Simulation summary

[rev-vdW-DF2] In₂SSe in Pnma: ΔEf = -0.54 eV per atom
[DFT (PBE)] Cd₂S₂SeZn in P3m1: crystal density = 4.787 g/cm^3, average nearest-neighbour interatomic distance = 2.480 Å, unit cell dimension a = 4.121 Å, unit-cell parameter c = 10.22 Å, mean bond length between the Zn site and its 4 nearest neighbours = 2.440 Å
[DFT-LDA] Al₂MnNi₃ in P4/mmm, -1.5% [100] uniaxial strain: net magnetic moment μ = 0.69 μB per atom
[r2SCAN meta-GGA] RbAgI2 in P-3m1: calculated Eg (direct) = 2.950 eV
[rev-vdW-DF2] HfTiS4 in P2/m, +1.5% shear strain between [010] and [001]: E(ε) − E(0) = 0.889 meV atom⁻¹, shear component of the stress tensor = 0.944 GPa
[r2SCAN meta-GGA] Ga₃Pd₇ in C2/m, (001) biaxial strain, ε = -2%: unit cell dimension a = 13.35 Å, lattice parameter b = 3.986 Å, unit-cell parameter c = 5.599 Å, crystal density = 10.97 g/cm^3, average nearest-neighbour interatomic distance = 2.508 Å, minimum first-shell distance around Ga = 2.485 Å; vs lab value: Ga3Pd7 (C2/m): a = 13.595, b = 4.055, c = 5.443 Å (powder XRD, on the paper's own axes)
[r²SCAN+D3(BJ)] HgSn2ZnO4 in P4/nmm: DOS within ~0.4 eV of EF = 0.193 states/eV per atom
[DFT (PBE)] δ-titanium nitride, (111) biaxial strain, ε = +2.4%: DOS within ~0.2 eV of EF = 0.427 states/eV per atom, average electron speed at the Fermi level = 6.896 10⁵ m/s, E(ε) − E(0) = 18.36 meV atom⁻¹, mean in-plane normal stress in the tension-positive convention = 12.22 GPa
[EAM (force field)] Co2NiCu in R3m, +0.8% biaxial strain in the (10-10) plane: volume = 11.3 Å3/atom
[DFT (PBE)] NbO₅Ta in P2₁/m, -1.2% [010] uniaxial strain: calculated Eg (direct) = 2.835 eV
[DFT (PBE)] AlGaPSb in R3m: calculated Eg (direct) = 0.291 eV
[SevenNet-l3i5 (machine-learned potential)] GeSnO4 in Cmmm, -1.5% uniaxial strain along [010] (remark: without LO-TO splitting): maximum zone-center phonon frequency (no LO-TO splitting) = 772 cm⁻¹
[DFT (PBEsol)] AlBi₂O₆Ti in R3̄: unit cell dimension a = 5.541 Å, unit-cell parameter c = 12.90 Å, crystal density = 8.552 g/cm^3, average nearest-neighbour interatomic distance = 2.027 Å, minimum first-shell distance around Ti = 2.006 Å, largest Ti–ligand distance in the first coordination shell = 2.006 Å
[PET-OMat-S (machine-learned potential)] GeN₂Sn in R3m: ΔEf = 0.11 eV per atom
[MACE-MPA-0 (machine-learned potential)] zinc-blende gallium arsenide, -2% [001] uniaxial strain: E(ε) − E(0) = 1.758 meV atom⁻¹, uniaxial normal stress (compression negative) = -1.195 GPa
[DFT (PBEsol)] ZnIn₂Se₄ (zinc indium selenide) in Ama2: mh* (harmonic average over directions) = 0.247 mₑ, configurational energy (I4̄ ordering taken as zero) = 11.37 meV atom⁻¹